Ga<sub>3</sub>InN<sub>4</sub> in R3m, at the lattice parameters of InAl<sub>3</sub>N<sub>4</sub> / HSE / calculated band-gap energy 2.0 eV [expt.: Ga3InN4 (alloy, P63mc): band gap 2.55 eV (film, 105 nm, 295 K, optical transmission)]
AlB2P2Sb in P3m1 / WC+SOC (remark: doubtful: the gap is so narrow that the bands may be inverted) / electron band mass 0.36 mₑ
Hg<sub>2</sub>Zn<sub>6</sub>S<sub>6</sub>TeSe in Imm2, +1.6% (001) biaxial strain, out-of-plane dimension fixed / Stillinger-Weber (force field) / strain energy 5.972 meV atom⁻¹ / average in-plane stress (tensile positive) 2.566 GPa
Ti<sub>5</sub>Co<sub>4</sub>Nb in P4/mmm / r²SCAN (remark: doubtful) / net spin moment 0.3 μB per atom